{"formula": "Sc2SeS", "sg": "R-3m, no. 166", "xc": "PBEsol", "longitudinal sound velocity vl (polycrystalline) [km/s]": 6.031, "transverse acoustic velocity vT in polycrystalline form [km/s]": 3.328, "Debye characteristic temperature from elastic data [K]": 418.6}
{"formula": "Si3Ge4", "sg": "R-3m, no. 166", "xc": "HSE06", "calculated min. direct gap [eV]": 1.440}
{"formula": "wurtzite GaSb", "sg": "P63mc, no. 186", "xc": "PBEsol", "remark": "doubtful", "lattice thermal conductivity in the c direction at 300 K [W/(m K)]": 23.64, "experiment": "GaSb (F-43m): thermal conductivity 40 W/(m K) (300 K)"}
{"formula": "In4Cu", "sg": "Pm-3m, no. 221", "xc": "SOGGA", "formation energy per atom [eV per atom]": 0.18}